{"formula": "LiBr", "sg": "P4₂/mnm", "xc": "DFT-HSE06", "calculated widest gap in the density of states around E_F [eV]": 6.162, "calculated HOMO-LUMO energy gap ΔE_HL [eV]": 6.162, "experiment": "LiBr (rock salt, Fm-3m): band gap = 7.6 eV (mostly low-temperature values)"}
{"formula": "hexagonal GaYO₃", "sg": "P6₃cm", "case": "selenium dopant on a gallium site (Se_Ga), 1 of 6 replaced", "xc": "DSH", "calculated widest gap in the density of states around E_F [eV]": 2.901, "calculated HOMO-LUMO energy gap ΔE_HL [eV]": 2.901, "total spin moment m_s of the cell [μB]": 1}
{"formula": "Bi₂Sb₂SeTe₅", "sg": "C2/m", "case": "manganese dopant on a bismuth site (Mn_Bi), 1 of 6 replaced", "xc": "DFT (LDA)", "remark": "doubtful: the moment doesn't fit the electron count, so bands are partly filled on this k-mesh", "calculated widest gap in the density of states around E_F [eV]": 0.340, "calculated HOMO-LUMO energy gap ΔE_HL [eV]": 0.000}
{"formula": "GaPt₂Zr₂Sb", "sg": "Fdd2", "case": "lead dopant on an antimony site (Pb_Sb), 1 of 4 replaced", "xc": "DFT-HSE06", "calculated widest gap in the density of states around E_F [eV]": 1.275, "calculated HOMO-LUMO energy gap ΔE_HL [eV]": 0.000}
{"formula": "InBi₃Se₆", "sg": "P2₁/m", "xc": "B3PW91", "calculated widest gap in the density of states around E_F [eV]": 1.307, "calculated HOMO-LUMO energy gap ΔE_HL [eV]": 1.307, "experiment": "Bi1.5In0.5Se3 (alloy, R-3m): band gap = 0.6 eV (film, optical)"}
{"formula": "Zn₄Cd₃MgO₈", "sg": "Pm", "xc": "GW (G₀W₀@PBE)", "calculated widest gap in the density of states around E_F [eV]": 1.251, "calculated HOMO-LUMO energy gap ΔE_HL [eV]": 1.251}
{"formula": "Zr₂BrCl₅", "sg": "Amm2", "case": "sulfur dopant on a bromine site (S_Br), 1 of 4 replaced", "xc": "HSE06+D3(BJ)", "calculated widest gap in the density of states around E_F [eV]": 1.014}
{"formula": "Ba2HfS4", "sg": "P21/m", "case": "neutral Hf-on-Ba antisite (6-fold site), 28-atom cell", "xc": "DFT (LDA)", "remark": "doubtful: the moment doesn't fit the electron count, so bands are partly filled on this k-mesh", "calculated widest gap in the density of states around E_F [eV]": 1.973, "calculated HOMO-LUMO energy gap ΔE_HL [eV]": 0.000}
{"formula": "SnZrS₃Se", "sg": "Cm", "case": "neutral selenium vacancy (V_Se), periodic cell with 36 atoms", "xc": "HSE06+D3(BJ)", "calculated widest gap in the density of states around E_F [eV]": 0.594, "calculated HOMO-LUMO energy gap ΔE_HL [eV]": 0.000}
{"formula": "Pb₅S₂Se₃", "sg": "C2/m", "xc": "DFT-HSE06", "calculated widest gap in the density of states around E_F [eV]": 0.659, "calculated HOMO-LUMO energy gap ΔE_HL [eV]": 0.659}
{"formula": "ZnBa₂Si₂SO₆", "sg": "P1", "case": "intermediate pair", "xc": "r2SCAN+SOC", "calculated widest gap in the density of states around E_F [eV]": 3.900, "calculated HOMO-LUMO energy gap ΔE_HL [eV]": 3.900}
{"formula": "SrP3", "sg": "C2/m", "case": "Sn substituting for P (site 2 of 4), 1 in 24", "xc": "DFT-HSE06", "calculated widest gap in the density of states around E_F [eV]": 0.553, "calculated HOMO-LUMO energy gap ΔE_HL [eV]": 0.000}
{"formula": "SnCuScS₃", "sg": "Cmc2₁", "case": "chlorine dopant on a sulfur site (Cl_S) (next to 1 Cu, 2 Sc and 1 Sn), 8.33% Cl substitution", "xc": "DFT-r2SCAN", "calculated widest gap in the density of states around E_F [eV]": 1.061, "calculated HOMO-LUMO energy gap ΔE_HL [eV]": 0.000}
{"formula": "PtLi₈O₆", "sg": "R3̄", "xc": "DD-r2SCANH", "calculated widest gap in the density of states around E_F [eV]": 5.425, "calculated HOMO-LUMO energy gap ΔE_HL [eV]": 5.425}
{"formula": "stannite SnHgCu₂S₄", "case": "selenium dopant on a tin site (Se_Sn), 1 of 5 replaced", "xc": "DFT-HSE06", "calculated widest gap in the density of states around E_F [eV]": 1.091, "calculated HOMO-LUMO energy gap ΔE_HL [eV]": 1.091, "experiment": "undoped SnHgCu2S4 (I-42m): band gap = 0.83 eV (powder, UV/Vis/NIR diffuse reflectance)"}
{"formula": "chalcopyrite AlAgTe₂", "xc": "r2SCAN50", "calculated widest gap in the density of states around E_F [eV]": 4.748, "calculated HOMO-LUMO energy gap ΔE_HL [eV]": 4.748, "experiment": "band gap = 2.3 eV"}
{"formula": "GaInPAs", "sg": "P4̄m2", "xc": "DFT-HSE06", "calculated widest gap in the density of states around E_F [eV]": 1.192, "calculated HOMO-LUMO energy gap ΔE_HL [eV]": 1.192}
{"formula": "V₂Sc₂O₇", "sg": "C2/m", "xc": "DFT (LDA)", "calculated widest gap in the density of states around E_F [eV]": 2.584, "calculated HOMO-LUMO energy gap ΔE_HL [eV]": 0.143}
{"formula": "In7AlP6As2", "sg": "R3m", "case": "neutral In vacancy (site 6 of 7), 48-atom cell", "xc": "r2SCAN+rVV10", "remark": "doubtful: the moment doesn't fit the electron count, so bands are partly filled on this k-mesh", "calculated widest gap in the density of states around E_F [eV]": 0.262, "calculated HOMO-LUMO energy gap ΔE_HL [eV]": 0.000}
{"formula": "HgNaKTe₂", "sg": "I4̄m2", "case": "neutral mercury-on-tellurium antisite (Hg_Te), periodic cell with 25 atoms", "xc": "DFT (LDA)", "calculated widest gap in the density of states around E_F [eV]": 0.480, "calculated HOMO-LUMO energy gap ΔE_HL [eV]": 0.480}
{"formula": "Al₂Ga₂InP₅", "sg": "I4̄m2", "case": "neutral copper interstitial (Cuᵢ), periodic cell with 30 atoms", "xc": "DFT-HSE06", "calculated widest gap in the density of states around E_F [eV]": 1.784, "calculated HOMO-LUMO energy gap ΔE_HL [eV]": 0.000}
{"formula": "AlGaIn₂P₄", "sg": "Amm2", "case": "neutral native gallium interstitial (Gaᵢ), periodic cell with 32 atoms", "xc": "DFT-r2SCAN", "calculated widest gap in the density of states around E_F [eV]": 0.692, "calculated HOMO-LUMO energy gap ΔE_HL [eV]": 0.000, "experiment": "undoped Al0.25Ga0.25In0.5P (alloy, F-43m): band gap = 2.25 eV (disordered alloy, at direct-indirect crossover composition)"}
{"formula": "ZrCdTlF₇", "sg": "Cmcm", "case": "neutral fluorine vacancy (V_F) (site 4 of 4), periodic cell with 40 atoms", "xc": "DFT (LDA)", "remark": "doubtful: a label or description may not fit the structure that was computed", "calculated widest gap in the density of states around E_F [eV]": 3.311, "calculated HOMO-LUMO energy gap ΔE_HL [eV]": 0.233}
{"formula": "ZnHg₅S₆", "sg": "P3m1", "case": "neutral sulfur vacancy (V_S) (site 6 of 6), periodic cell with 36 atoms", "xc": "DFT-HSE06", "calculated widest gap in the density of states around E_F [eV]": 1.139, "calculated HOMO-LUMO energy gap ΔE_HL [eV]": 1.139}